LiSrAl3N4 (space group P-1) / HSEsol / V/N: 11 Å³ per atom
beta-lithium metagallate / BEEF-vdW / V/N: 11 Å³ per atom [experiment: volume = 10.75 Å³/atom (diffraction)]
stannite-type copper cadmium tin selenide / rev-vdW-DF2 / V/N: 25 Å³ per atom [experiment: volume = 24.26 Å³/atom (diffraction)]
cubic caesium silver antimony chloride / B3LYP / V/N: 33 Å³ per atom [experiment: volume = 30.32 Å³/atom (213 K, diffraction)]
hexagonal trisodium antimonide / r2SCAN+rVV10 / V/N: 29 Å³ per atom [experiment: volume = 29.48 Å³/atom (diffraction)]
Cs3Cu2I5 (space group Pnma) / DFT (PBE) / V/N: 46 Å³ per atom [experiment: volume = 42.61 Å³/atom (diffraction)]
Ni2NbSn (space group Fm-3m) / HSEsol / V/N: 14 Å³ per atom [experiment: volume = 14.74 Å³/atom (diffraction)]
scheelite hafnium germanate / r2SCAN meta-GGA / V/N: 10 Å³ per atom [experiment: volume = 10.34 Å³/atom (diffraction)]
C15 Laves phase Ir2Ce / r2SCAN0 / V/N: 18 Å³ per atom
half-Heusler SnPtHf / PET-OMATPES (a learned potential that was trained on r2SCAN), at its own relaxed structure and not DFT's / V/N: 21 Å³ per atom [experiment: volume = 20.94 Å³/atom (diffraction)]
1T-zirconium disulphide / r2SCANh / V/N: 24 Å³ per atom
C16 Zr2Ni (space group I4/mcm) / DFT (PBEsol) / V/N: 18 Å³ per atom [experiment: volume = 18.32 Å³/atom (diffraction)]
Li2In2SiS6 (space group Cc) / revPBE+D3 / V/N: 21 Å³ per atom [experiment: volume = 21.87 Å³/atom (296 K, diffraction)]
fluorite-type terbium(IV) oxide, 4f states included as valence states / DFT (PBE) / V/N: 13 Å³ per atom [experiment: volume = 11.81 Å³/atom (diffraction)]
A15 GaMo3 / r2SCANh / V/N: 15 Å³ per atom [experiment: volume = 15.06 Å³/atom (30 K, diffraction)]
gadolinium hexaboride (GdB6) (space group Pm-3m, #221) / AM05 / V/N: 10 Å³ per atom [experiment: volume = 9.93 Å³/atom (diffraction)]
Zn2CaN2 (space group P-3m1, #164) / optB86b-vdW / V/N: 12 Å³ per atom
V2CuS4 (space group Fd-3m, #227) / vdW-DF3-opt2 / V/N: 17 Å³ per atom
C15 ScIr2 (space group Fd-3m) / PBE+D3 / V/N: 16 Å³ per atom [experiment: volume = 16.53 Å³/atom (diffraction)]
CrB-type PdZr / PBE0 / V/N: 19 Å³ per atom
calciotantite (Ta4CaO11) / vdW-DF2 / V/N: 14 Å³ per atom [experiment: volume = 12.84 Å³/atom (diffraction)]
iron diiodide (FeI2) (space group P-3m1, #164) / revPBE+D3 (remark: D3 may have made this false) / V/N: 29 Å³ per atom
rock-salt barium monosulfide / DFT (PBE) / V/N: 33 Å³ per atom [experiment: volume = 32.58 Å³/atom (diffraction)]
B2 AgSc / MS2 / V/N: 20 Å³ per atom [experiment: volume = 19.86 Å³/atom (diffraction)]
EuCdGeS4 (space group Ama2) / revPBE / V/N: 26 Å³ per atom
zinc-blende mercury(II) selenide / B3LYP / V/N: 31 Å³ per atom [experiment: volume = 28.07 Å³/atom (diffraction)]
B19 TiPt (space group Pmma) / r2SCAN meta-GGA / V/N: 16 Å³ per atom [experiment: TiPt (Pm-3m): volume = 16.26 Å³/atom (diffraction)]
PdAg2O2 (space group Immm, #71) / RPBE / V/N: 15 Å³ per atom [experiment: volume = 13.56 Å³/atom (diffraction)]
B2 TiOs (space group Pm-3m) / optB86b-vdW / V/N: 15 Å³ per atom [experiment: volume = 14.47 Å³/atom (diffraction)]
tetragonal ADA (monoammonium arsenate) / BLYP / V/N: 10 Å³ per atom [experiment: volume = 9.53 Å³/atom (diffraction)]
GdNO5H2 (space group P21, #4) / BEEF-vdW / V/N: 11 Å³ per atom [experiment: volume = 10.11 Å³/atom (296 K, diffraction)]
rock-salt zirconium(III) nitride (space group Fm-3m, #225) / vdW-DF3-opt2 / V/N: 12 Å³ per atom [experiment: volume = 11.99 Å³/atom (diffraction)]